Calculated properties

Compound	Symmetry	Case	Functional	Remark	Result	observed
Sc<sub>6</sub>AgTe<sub>2</sub>	#189	(10-10)-oriented surface, 20.2 Å thick film	rMS-RPBEl	-	E<sub>vac</sub> − E<sub>F</sub> 3.34 eV	-
Ca<sub>4</sub>HfNb<sub>3</sub>N<sub>8</sub>	#166	-	optB86b-vdW	-	electronic DOS in a window of about ±0.4 eV centered on the Fermi energy 0.308 states/eV per atom	-
Al<sub>4</sub>PAsSb<sub>2</sub>	#8	-	MACE-MPA-0 (machine-learned potential)	-	E<sub>f</sub> -0.32 eV per atom	-
SrNi<sub>2</sub>P<sub>2</sub>	#139	(100)-oriented surface, 7.8 Å thick film	MACE-MPA-0 (machine-learned potential)	-	surface energy σ 0.97 J m⁻²	-
Mg<sub>2</sub>Cd<sub>2</sub>AsSe<sub>2</sub>I	#1	-	rSCAN	doubtful: it includes the strain energy of another functional's geometry	enthalpy of mixing ΔH<sub>mix</sub> from the I-4 end members Cd<sub>4</sub>AsSe<sub>2</sub>I and Mg<sub>4</sub>AsSe<sub>2</sub>I -7.062 meV/atom	-
cryolite-type trisodium hexafluoroferrate	-	-	HISS	-	computed max. energy gap near E<sub>F</sub> 6.571 eV; computed occupied-unoccupied gap 6.571 eV; largest single-site spin moment (m<sub>max</sub>) 4.314 Bohr magnetons	-
PtPd<sub>3</sub>In<sub>4</sub>	#146	Co-on-Pd substitution, 1/12 substitution	r2SCAN+rVV10	doubtful: it includes the strain energy of another functional's geometry	substitution energy E<sub>sub</sub> 1.65 eV	-
stannite-type Cu<sub>2</sub>HgGeS<sub>4</sub>	-	-	PET-OMat-S (machine-learned potential)	-	average volume per atom 20.4 Å³/atom	volume = 19.84 Å³/atom (diffraction)
hexagonal perovskite Ba<sub>5</sub>Nb<sub>4</sub>O<sub>15</sub>	-	Ni-on-Nb substitution (3-fold site), 1/4 substitution	WC	doubtful: it includes the strain energy of another functional's geometry	substitution energy E<sub>sub</sub> 9.78 eV	-
ordered Hf<sub>0.5</sub>Ti<sub>0.5</sub>S<sub>2</sub>	#74	-	MACE-MPA-0 (machine-learned potential)	doubtful: the cell and its end members may not have kept one structure	enthalpy of mixing ΔH<sub>mix</sub> from the Fd-3m end members TiS<sub>2</sub> and HfS<sub>2</sub> 4.934 meV/atom	-
Ca<sub>4</sub>Mg	#87	(110)-oriented surface, 20.3 Å thick film	DFT-HSE06	-	electronic DOS in a window of about ±0.2 eV centered on the Fermi energy 0.985 states/eV per atom	-
RhAsTe	#29	(100)-oriented surface, 9.2 Å thick film	DFT-HSE06	-	conduction band minimum below the vacuum level 4.70 eV	-
PdAu<sub>6</sub>In<sub>2</sub>	#12	-	DFT-r2SCAN	-	E<sub>f</sub> -0.20 eV per atom	-
ordered AlP<sub>0.8</sub>As<sub>0.2</sub>	#8	-	DFT (LDA)	doubtful: it includes the strain energy of another functional's geometry	E<sub>f</sub> -0.58 eV per atom	-
ScSbO<sub>4</sub>	#14	neutral Sb vacancy, cell size N<sub>atoms</sub> = 24	revPBE0	-	computed max. energy gap near E<sub>F</sub> 3.115 eV; computed occupied-unoccupied gap 3.115 eV; M<sub>tot</sub> per cell 5 Bohr magnetons; largest single-site spin moment (m<sub>max</sub>) 1.096 Bohr magnetons	-
VPt<sub>2</sub>Se<sub>4</sub>Te<sub>2</sub>	#12	S-on-Te substitution, 1/6 substitution	HSEsol	-	M<sub>tot</sub> per cell 3.557 Bohr magnetons; largest single-site spin moment (m<sub>max</sub>) 1.871 Bohr magnetons	-